Calculated properties

DFT-r2SCAN predicts that Li3Sr2CrN4 [C2/c] has a volume of 12.5 Å^3/atom. DFT-r2SCAN predicts that LiAlSi$_2$N$_4$ [#7] has a volume of 9.7 Å^3/atom. r2SCAN+U predicts that NiMnCr$_2$O$_6$ [#146] has a highest magnetic moment on any atom of 2.95 μ_B, a μ_0M_s of 0.85 T and an energetic preference for ferromagnetism over the lowest-lying alternative ordering of -32 meV per magnetic atom. r2SCAN+U gives MgNiF5 [P-1] a formation energy per atom of -2.64 eV per atom. DFT-r2SCAN gives ScZrBe4 [F-43m] an elastic shear modulus of 53 GPa and a Young's modulus of 135 GPa. DFT-HSE06 gives BaMgZnP$_2$ [#156] a net magnetization of 0.00 μB per atom. As measured, AgF2 (Pbca) has a volume of 13.59 Å³/atom (diffraction). DFT-r2SCAN gives AgF2 [Cmce] a volume of 13.9 Å^3/atom. DFT-PBE predicts that SiB$_2$O$_5$ [#4] has a volume of 10.0 Å^3/atom. DFT-PBE predicts that LuSF [#198] has a net magnetization of 0.00 μB per atom. DFT-r2SCAN predicts that V$_{11}$Co$_2$Rh$_3$ [#115] has a volume of 12.9 Å^3/atom. r2SCAN+rVV10 gives chlorine trifluoride oxide [#14] a net magnetization of 0.00 μB per atom. DFT-r2SCAN gives YScCu2Ge2 [P-3m1] a volume of 17.7 Å^3/atom. DFT-PBE gives NaY2F7 [Cmc21] a volume of 13.9 Å^3/atom. r2SCAN+D3 predicts that EuTeS3 [P21/m] has a volume of 25.2 Å^3/atom. mBJ gives CsMoTc$_2$As$_3$ [#11] a theoretical difference between the lowest direct gap and the fundamental band gap in mBJ of 0.14 eV. DFT-HSE06 predicts that Li$_2$BeGeO$_4$ [#7] has a theoretical energy gap of 6.63 eV.